DFT (r2SCAN) run on Mn₂CoGe [I4̄m2] finished: maximum local moment m_max = 3.34 Bohr magnetons, μ_0M_s = 0.23 T, abs((N_↑ − N_↓)/(N_↑ + N_↓)) at E_F = 82 % [experiment: Mn2CoGe (F-43m): saturation moment per atom = 0.7475 μB (polycrystal, 5 K, SQUID)]